Simulation summary

Compound	Symmetry	System	measured	Functional	Remark	V/N [Å^3/atom]
Ga3Al2Sb5	R3m	+3% uniaxial strain along [1-100]	-	MACE-MPA-0 (machine-learned potential)	-	30.3
orthorhombic nickel trialuminide	No. 65	-	-	MACE-MPA-0 (machine-learned potential)	-	14.0
MnFeCo3Ni3	R-3m	-	-	SevenNet-0 (machine-learned potential)	-	11.1
MnP-type nickel monosilicide	-	+0.5% [010] uniaxial strain	unstrained NiSi (Pnma): volume = 12.09 Å³/atom (diffraction)	GGA-PBEsol	-	11.8
NaGaSeTe	R3m	-	-	LDA	-	29.0
rhombohedral GeSiC₂	No. 160	-	-	PET-OMat-S (machine-learned potential)	-	11.3
Ti2NbVO8	Pmmm	+2% biaxial strain in the (100) plane	-	GGA-PBEsol	-	10.9
monoclinic Cr₂K₄O₅	No. 15	-	-	PBE+U	-	19.2
LiTi3O4	Cmmm	-	-	r²SCAN	-	9.1
orthorhombic Ga₃In₅	No. 47	-	-	SevenNet-l3i5 (machine-learned potential)	-	24.5
tetragonal TiZrCa₂O₆	No. 99	-	-	rigid-ion Morse (force field)	-	12.8
trigonal Al₃AsSb₂	No. 156	(10-10) biaxial strain, ε = -2%	-	revTPSS	-	26.6
rhombohedral TiZr₂Hf₂N₅	No. 166	-	-	GGA-PBEsol	-	11.2
rhombohedral SnTiBiNaO₆	No. 146	-1% [11-20] uniaxial strain	-	GGA-PBEsol	-	12.2
TaNbCN	Pmm2	+2% uniaxial strain along [010]	-	GGA-PBE	-	11.4
tetragonal TeMoO₆	No. 123	-	-	PET-MAD-S 1.6 (machine-learned potential)	-	13.6
monoclinic Zn₃HgCdTe₅	No. 8	-	-	PBE+D4	-	31.0
hexagonal LiMg₇	No. 187	-	-	vdW-DF-C09	-	22.1
orthorhombic Ti₂ScKO₆	No. 38	-	-	SevenNet-0 (machine-learned potential)	-	12.2
tetragonal MoW₃O₁₂	No. 99	pressure: 4 GPa	-	PET-OMat-S (machine-learned potential)	-	14.0
tetragonal Al₂LuLaO₆	No. 121	-	-	PET-OMat-S (machine-learned potential)	-	10.6
wurtzite AlSb	P63mc	-	AlSb (F-43m): volume = 28.86 Å³/atom (diffraction)	GGA-PBEsol	-	29.3
monoclinic V₃TiO₈	No. 10	(001) biaxial strain, ε = -0.5%	-	r²SCAN	-	9.9
orthorhombic Al₇SmEu₂Mg₄	No. 71	-	-	PBE+U	-	22.9
Heusler MoCo2Si	Fm-3m	-	-	vdW-DF-cx	doubtful	11.8
tetragonal HfTiSr₂O₆	No. 87	-	-	r²SCAN	-	12.8
orthorhombic Zn₃CdSe₄	No. 25	-	-	Stillinger-Weber (force field)	-	23.9
trigonal ZnHgS₂	No. 156	(10-10) biaxial strain, ε = -0.5%	-	PET-OMAD-S+D3(BJ) (machine-learned potential)	-	21.3
trigonal GeSi₂	No. 164	(0001) biaxial strain, ε = -3.6%	-	r²SCAN	-	19.8
zinc blende tantalum(IV) carbide	-	-	TaC (Fm-3m): volume = 11.04 Å³/atom (diffraction)	GGA-PBEsol	-	13.8
trigonal Zn₃S₂Se	No. 156	pressure: 1.5 GPa	-	SevenNet-0 (machine-learned potential)	-	20.9
trigonal Cu₅AuBr₆	No. 156	-	-	SevenNet-0 (machine-learned potential)	-	24.1